Simulation summary

Task: estimate the PET-OMAD-S (machine-learned potential) result for Hf2VMo2 (R-3m) (+3.6% uniaxial strain along [11-20]).
Answer: minimum optical phonon frequency ω_min at the Γ point (imaginary modes negative) 121.1 1/cm

Task: estimate the HSE06 result for CsMg4PAs2 (P4/mmm).
Answer: theoretical direct band gap 2.026 eV

Q: What does PET-OMat-S (machine-learned potential) give for TiInSb (P4/nmm)?
A: The minimum optical phonon frequency ω_min at the Γ point (imaginary modes negative) is 49.56 1/cm.

Task: estimate the PET-MAD-S 1.6 (machine-learned potential) result for InGa4AlAs6 (P3m1) (remark: without LO-TO splitting).
Answer: maximum zone-center phonon frequency (no LO-TO splitting) 373 1/cm

Q: What does r2SCAN give for C15 ZrCo2 (+1.6% strain applied along the [001] axis)?
A: The c-axis resistivity–mean free path product is 8.174 10⁻¹⁶ Ω m², the strain energy E_s is 2.285 meV/atom and the longitudinal stress in uniaxial tension (+) or compression (−) is 3.352 GPa.

Q: What does HSE06 give for lanthanum orthophosphate (LaPO4) (I4_1/a) (remark: without LO-TO splitting)?
A: The maximum zone-center phonon frequency (no LO-TO splitting) is 1027 1/cm.
In the lab, LaPO4 (P21/c) shows a highest zone-centre phonon of 1092 cm⁻¹ (powder, 295 K, infrared absorption).

Task: estimate the RPA@r2SCAN result for ZrSSe (P-3m1).
Answer: formation energy -1.66 eV/atom

Q: What does vdW-DF3-opt2 give for YPb2 (Cmcm) (+1.5% isotropic strain within the (100) plane)?
A: The strain energy E_s is 3.360 meV/atom and the ⟨σ_∥⟩ (tension positive) is 1.268 GPa.

Task: estimate the LDA result for alpha-silver gallate (R-3m) (-2% strain applied along the [0001] axis).
Answer: atomic volume 11.6 A^3/atom
Experimentally, unstrained AgGaO2 (Pna21) has a volume of 13.59 Å³/atom (293 K, diffraction).

Q: What does PBEsol give for Ba2Cu3AgO4 (C2/m) (+1% strain applied along the [010] axis)?
A: The static dielectric constant κ is 17.3.

Task: estimate the PET-OMat-S (machine-learned potential) result for Cs2Al2P2S (C2/m) (+1% isotropic strain within the (001) plane).
Answer: strain energy E_s 1.268 meV/atom and ⟨σ_∥⟩ (tension positive) 0.663 GPa

Q: What does HSEsol+SOC give for InSnSb (P6_3mc) (+1.2% strain applied along the [0001] axis)?
A: The density of states N(E) averaged over approximately E_F ± 0.2 eV is 0.343 states/eV per atom, the strain energy E_s is 0.739 meV/atom and the longitudinal stress in uniaxial tension (+) or compression (−) is 0.714 GPa.

Task: estimate the MS-B86bl result for Hf3InN (Pm-3m).
Answer: atomic volume 17.5 A^3/atom

Task: estimate the HSE06 result for Heusler MnCo2Si (Fm-3m) (+3% biaxial strain in the (110) plane) (remark: without LO-TO splitting).
Answer: maximum zone-center phonon frequency (no LO-TO splitting) 332 1/cm

Q: What does r2SCAN give for LiCdAs (P6_3mc)?
A: The mass density is 5.214 g/cm³, the mean distance to the closest neighbouring atom is 2.666 angstrom, the unit-cell edge length a is 4.383 angstrom, the c is 7.439 angstrom and the average distance from the Cd site to its 7 nearest neighbors is 2.884 angstrom.

Q: What does r2SCAN give for In5P4As (Imm2)?
A: The unit-cell edge length a is 4.206 angstrom, the length of lattice vector b is 21.03 angstrom, the c is 5.943 angstrom, the mass density is 4.883 g/cm³ and the mean distance to the closest neighbouring atom is 2.565 angstrom.

Q: What does M08-SO give for cinnabar-type mercuric selenide?
A: The theoretical band-gap energy is 3.01 eV.
In experiments on HgSe (F-43m), the band gap is 0.0 eV (zero-gap material).

Q: What does r2SCAN give for CsInS2 (I-4m2)?
A: The minimum optical phonon frequency ω_min at the Γ point (imaginary modes negative) is 59.24 1/cm.

Q: What does PET-MAD-S 1.6+D3(BJ) (machine-learned potential) give for InGa2P3 (P3m1) (+0.8% biaxial strain in the (0001) plane)?
A: The strain energy E_s is 1.412 meV/atom and the ⟨σ_∥⟩ (tension positive) is 1.285 GPa.

Q: What does HSE06 give for Hf2V4CN5 (P3m1)?
A: The theoretical band-gap energy is 0.00 eV.

Task: estimate the vdW-DF3-opt1 result for NaAgLiSb (P6_3mc) (+1% isotropic strain within the (0001) plane) (remark: without LO-TO splitting).
Answer: maximum zone-center phonon frequency (no LO-TO splitting) 316 1/cm

Q: What does HSE06 give for SnZrI5Cl (P1)?
A: The hole eff. mass (directional harmonic avg.) is 0.948 mₑ, the G_H is 6.03 GPa, the VRH Young's modulus is 14.84 GPa, the maximum phonon frequency at Γ (simulation cell) is 345.7 1/cm, the enthalpy of mixing ΔH_mix from the R-3 end members SnZrCl6 and SnZrI6 is -3.255 meV/atom and the Poisson's ratio (Hill) is 0.231.

Task: estimate the HSE06+BSE result for Y6WO12 (R-3).
Answer: electron–hole binding energy of the lowest direct excitonic state 1.069 eV, first bright exciton energy E_X 4.077 eV and n(589 nm) with excitonic effects 2.163

Q: What does r2SCAN-L give for Ba2SbAsO6 (Fm-3m)?
A: The m_e* is 0.25 mₑ.